{"formula": "zinc-blende AlP", "sg": "F-43m", "case": "+1.2% shear strain between [110] and [001]", "xc": "PBEsol+D3(BJ)", "energy relative to the unstrained cell [meV/atom]": 0.542, "shear stress [GPa]": 0.722}
{"formula": "Na2Te", "sg": "Fm-3m", "case": "-1.6% uniaxial strain along [110]", "xc": "HSE06@PBE", "calculated band gap [eV]": 2.82}
{"formula": "rock salt SrSe", "sg": "No. 225", "xc": "PBEsol on HSE06 bands + spin-orbit coupling", "electron mobility at 300 K (mean over directions) [cm²/(V s)]": 52.71, "electron mobility at 300 K (along the stress) [cm²/(V s)]": 52.71, "electron mobility at 300 K (across the stress, on average) [cm²/(V s)]": 52.71}
{"formula": "Be", "sg": "No. 194", "case": "uniaxially strained by +2.4% along [0001], zero transverse strain", "xc": "optB88-vdW", "resistivity times mean free path, ρλ (along c) [10⁻¹⁶ Ω m²]": 28.18, "uniaxial stress, positive in tension [GPa]": 8.444}
{"formula": "HfCu2In", "sg": "No. 225", "xc": "GGA-PBEsol", "bulk modulus [GPa]": 139}
{"formula": "fluorite-type SrCl2", "sg": "No. 225", "case": "pressure: 1.5 GPa", "expt.": "SrCl2 (Fm-3m) at ambient pressure: band gap 7.5 eV (Cl K and L2)", "xc": "PBE0@PBE", "calculated smallest direct gap [eV]": 7.595}
{"formula": "B2NP", "sg": "P3m1", "case": "at 4.5 GPa", "xc": "GFN1-xTB (tight binding)", "volume [Å³ per atom]": 8.8}
{"formula": "InGaP2", "sg": "No. 156", "case": "[0001] axis strained uniaxially by +1.2%", "expt.": "InGaP2 (phase not stated): band gap 1.83 eV (p-type)", "xc": "HSE06@PBE", "calculated band gap [eV]": 1.38}
{"formula": "TaVMoC2", "sg": "No. 160", "xc": "r²SCAN", "lowest optical phonon at the zone centre (negative if imaginary) [cm⁻¹]": 107.8}
{"formula": "beta-SrCN2", "sg": "R-3m", "case": "+0.8% biaxial strain in the (0001) plane", "xc": "GGA-PBEsol", "hole mass (harmonic mean over directions) [m_e]": 0.865, "energy relative to the unstrained cell [meV/atom]": 0.503, "mean in-plane stress, positive in tension [GPa]": 0.705}
{"formula": "zinc blende CdSe", "expt.": "CdSe (F-43m): Young's modulus 53 GPa (film, on GaSb (211)B substrate, nanoindentation); CdSe (P63mc): shear modulus 15.3 GPa", "xc": "GGA-PBEsol", "shear modulus (Hill average) [GPa]": 15.38, "Young's modulus (Hill average) [GPa]": 42.02, "elastic constant C11 [GPa]": 63.92, "elastic constant C12 [GPa]": 46.36, "elastic constant C44 [GPa]": 22.39, "highest zone-centre vibration of the computed cell [cm⁻¹]": 182.7}
{"formula": "Zn2STe", "sg": "No. 115", "xc": "GGA-PBEsol", "electron effective mass [electron masses]": 0.12}
{"formula": "TiMoC", "sg": "No. 109", "xc": "r²SCAN", "lowest optical phonon at the zone centre (negative if imaginary) [cm⁻¹]": 174.0}
{"formula": "AlN", "case": "(10-10) biaxial strain, ε = +0.5%", "xc": "GGA-PBEsol", "electron effective mass [electron masses]": 0.29}
{"formula": "berndtite (SnS2)", "sg": "No. 164", "case": "pressure: 0.5 GPa", "xc": "PBE+D3(BJ)", "change in volume [%]": -1.646}
{"formula": "alpha-Mg3Sb2", "case": "pressure: 3 GPa", "xc": "GGA-PBEsol", "remark": "without LO-TO splitting", "highest zone-center phonon [cm⁻¹]": 260}
{"formula": "cubic BaF2", "case": "[001] axis strained uniaxially by +2.4%", "expt.": "unstrained BaF2 (Fm-3m): thermal conductivity 11.7 W/(m K), thermal conductivity 0.109 W/(cm K), or 10.9 W/(m K) (single crystal, 305 K); unstrained BaF2 (cubic, Fm-3m): thermal conductivity 11.7 W/(m K) (286 K)", "xc": "PET-OMat-S+D3(BJ) (machine-learned potential)", "mean lattice thermal conductivity at 300 K [W/(m K)]": 5.868, "lattice thermal conductivity across the c axis at 300 K [W/(m K)]": 5.773, "lattice thermal conductivity along the c axis at 300 K [W/(m K)]": 6.058, "mean lattice thermal conductivity at 300 K with a single isotope of each element [W/(m K)]": 5.880}
{"formula": "ScAl2N3", "sg": "No. 119", "xc": "GGA-PBEsol", "remark": "doubtful", "hole mass (harmonic mean over directions) [m_e]": 1.757}
{"formula": "NiOs3Al4", "sg": "Im-3m", "xc": "vdW-DF-C09", "volume [Å³ per atom]": 13.3}
{"formula": "rock salt ZrN", "sg": "No. 225", "expt.": "resistivity 13.6 μΩ cm (cubic (A1))", "xc": "r²SCAN", "phonon-limited resistivity at 300 K [μΩ cm]": 14.7}
{"formula": "zinc-blende BP", "sg": "F-43m", "case": "+1.2% biaxial strain in the (001) plane", "expt.": "unstrained BP (F-43m): volume 11.77 Å³/atom (diffraction)", "xc": "GGA-PBEsol", "volume [Å³ per atom]": 11.8}
{"formula": "CrB-type NiB", "case": "(001) biaxial strain, ε = +3%", "xc": "WC", "density of states within about 0.2 eV of the Fermi level [states/eV per atom]": 0.306, "mean Fermi velocity [10⁵ m/s]": 4.346, "energy relative to the unstrained cell [meV/atom]": 17.49, "mean in-plane stress, positive in tension [GPa]": 11.29}
{"formula": "Nb2B", "sg": "No. 164", "case": "in the unit cell of Nb2C", "xc": "GGA-PBEsol", "resistivity times mean free path, ρλ (in the basal plane) [10⁻¹⁶ Ω m²]": 8.375, "resistivity times mean free path, ρλ (along c) [10⁻¹⁶ Ω m²]": 14.63}
{"formula": "TiCuAl2", "sg": "No. 156", "xc": "r²SCAN", "density of states within about 0.2 eV of the Fermi level [states/eV per atom]": 0.718, "Drude plasma energy (mean over directions) [eV]": 3.537, "Drude plasma energy (in the basal plane) [eV]": 3.826, "Drude plasma energy (along c) [eV]": 2.870, "resistivity times mean free path, ρλ (mean over directions) [10⁻¹⁶ Ω m²]": 13.31, "resistivity times mean free path, ρλ (in the basal plane) [10⁻¹⁶ Ω m²]": 11.57}
{"formula": "KLuS2", "sg": "No. 166", "xc": "GGA-PBE", "hole mass (harmonic mean over directions) [m_e]": 0.510}
{"formula": "AgPt", "sg": "No. 123", "xc": "vdW-DF-cx", "remark": "doubtful: the cell and its end members may not have kept one structure", "energy of mixing from Pt and Ag in the Fm-3m structure [meV/atom]": 60.96}
{"formula": "B2 ZrRu", "sg": "Pm-3m", "case": "at 8 GPa", "xc": "r²SCAN", "electron-phonon coupling constant λ": 0.162, "electrons' mean free path at 300 K [nm]": 35.65}
{"formula": "OsO2", "sg": "No. 136", "xc": "GGA-PBE", "remark": "doubtful", "density of states within about 0.2 eV of the Fermi level [states/eV per atom]": 0.502}
{"formula": "Mg2ZnO3", "sg": "No. 139", "case": "(001) biaxial strain, ε = +2.25%", "xc": "GGA-PBEsol", "calculated smallest direct gap [eV]": 3.187}
{"formula": "α-Ca", "case": "pressure: 3 GPa", "expt.": "Ca (Fm-3m) at ambient pressure: C11 22.8 GPa (single crystal), C12 16 GPa (single crystal), C44 16.3 GPa (inelastic neutron scattering), Poisson's ratio 0.31 (348 K); Ca (fcc, Fm-3m) at ambient pressure: shear modulus 7.4 GPa, Young's modulus 20 GPa", "xc": "PET-OMAD-S (machine-learned potential)", "shear modulus (Hill average) [GPa]": 10.05, "Young's modulus (Hill average) [GPa]": 26.68, "elastic constant C11 [GPa]": 30.75, "elastic constant C12 [GPa]": 23.24, "elastic constant C44 [GPa]": 18.94, "Poisson's ratio (Hill average)": 0.327}
{"formula": "Al2PSb", "sg": "No. 115", "case": "uniaxially strained by +1.5% along [001], zero transverse strain", "xc": "GGA-PBEsol", "hole mass (harmonic mean over directions) [m_e]": 0.227, "energy relative to the unstrained cell [meV/atom]": 1.706, "uniaxial stress, positive in tension [GPa]": 1.488}
{"formula": "2H-SiC", "sg": "No. 186", "case": "(11-20) biaxial strain, ε = -0.8%", "expt.": "unstrained SiC (2H, P63mc): band gap 3.2 eV", "xc": "PBE0", "calculated band gap [eV]": 3.89}